First-principles data

tetragonal GeZn2PAs (P4mm); DFT-LDA (remark: doubtful: it includes the strain energy of another functional's geometry); formation energy from the elements 0.16 eV atom⁻¹
MnP-type PdGe (Pnma); DFT (PBE); DOS within ~0.2 eV of E_F 0.304 states/eV per atom
orthorhombic NbSi4C5 (Imm2); MACE-MPA-0 (machine-learned potential) (remark: without LO-TO splitting); highest phonon wavenumber at q = 0 (without LO–TO splitting) 704 1/cm
tetragonal TiPbO3, (110) biaxial strain, ε_∥ = -3.6%, ε_⊥ = 0; HSE06 hybrid DFT; theoretical minimum direct band gap 3.761 eV
SnBa5O6, two-dimensional (2D) nanosheet; r2SCAN meta-GGA; theoretical band gap 0.80 eV
tetragonal CuLaOSe (P4/nmm), +2% isotropic strain within the (001) plane; r²SCANh; theoretical band gap 2.60 eV; vs experiment: unstrained CuLaOSe (P4/nmm): band gap = 2.8 eV (direct)
Pt4SiGe3 (Pm); PET-MAD-S 1.6 (machine-learned potential); volume 16.1 Å^3/atom
orthorhombic FeS2, +1.6% uniaxial deformation along [001], cell otherwise fixed; DFT-LDA; average distance from each atom to its closest neighbor 2.184 Å; shortest bond length from Fe to its first coordination sphere 2.184 Å; longest Fe bond length in the first coordination shell 2.214 Å
trigonal GePb2 (P-3m1); PET-OMat-S (machine-learned potential); volume 36.6 Å^3/atom
hexagonal TiS (P-6m2), -1% [0001] uniaxial strain; DFT (PBEsol); wavenumber of the lowest-lying optical phonon at the Brillouin zone centre (negative if imaginary) 354.8 1/cm
YSc3InN5 (Cm); PET-OMAD-S (machine-learned potential); volume 12.1 Å^3/atom
monoclinic HfZrSi4 (C2/m); SevenNet-0 (machine-learned potential); wavenumber of the lowest-lying optical phonon at the Brillouin zone centre (negative if imaginary) 84.43 1/cm
CeZr (R-3m); DFT (PBEsol); theoretical band gap 0.00 eV
trigonal Cd2SrSb2 (P-3m1); DFT (PBE); formation energy from the elements -0.51 eV atom⁻¹
orthorhombic ZrHfSr2O6 (Pmm2), at a pressure of 3 GPa; r2SCAN meta-GGA (remark: doubtful: this method may have relaxed the cell to another structure than the given one); electron effective mass m* 0.51 m₀
monoclinic PtZrS4 (C2/m); PET-OMat-S+D3(BJ) (machine-learned potential); G_VRH 25.60 GPa; Young's modulus (Voigt–Reuss–Hill average) 64.01 GPa; ν_H 0.250
Re2S3Se, sheet; DFT (PBEsol); average distance from each atom to its closest neighbor 2.402 Å; vertical distance between the top and bottom atoms 3.409 Å; lattice parameter a 3.028 Å; unit cell dimension b 5.709 Å; mean distance d_avg of the 6 nearest atoms from the Re site 2.433 Å
Ga5Al3Se8 (P3m1); PBE+D3(BJ); hole effective mass (harmonic mean over directions) 0.316 m₀
orthorhombic Li2Si2O5 (Ccc2); r2SCAN meta-GGA (remark: doubtful: it includes the strain energy of another functional's geometry); formation energy from the elements -2.87 eV atom⁻¹; vs experiment: formation enthalpy = -602.5 kcal/mol (298 K, crystalline, from the elements)
rhombohedral BiBPAs (R3m); PBE+D3 (remark: doubtful); average electron speed at the Fermi level 5.945 10⁵ m/s
cubic ZnNi2Ge (Fm-3m); DFT (PBEsol); lattice parameter a 5.728 Å; calculated density 9.027 g/cm³; average distance from each atom to its closest neighbor 2.480 Å; shortest bond length from Ge to its first coordination sphere 2.480 Å; longest Ge bond length in the first coordination shell 2.480 Å
ScRuP (P-62m), +2% biaxial strain in the (0001) plane; DFT-LDA; theoretical band gap 0.00 eV
hexagonal SnAg3 (P-6m2), at a pressure of 5 GPa; SevenNet-l3i5 (machine-learned potential); volume 19.2 Å^3/atom; vs experiment: SnAg3 (Pmmn) at ambient pressure: volume = 18.49 Å³/atom (diffraction)
rhombohedral AlIn2ScO6 (R3); BLYP (remark: doubtful); hole effective mass (harmonic mean over directions) 2.500 m₀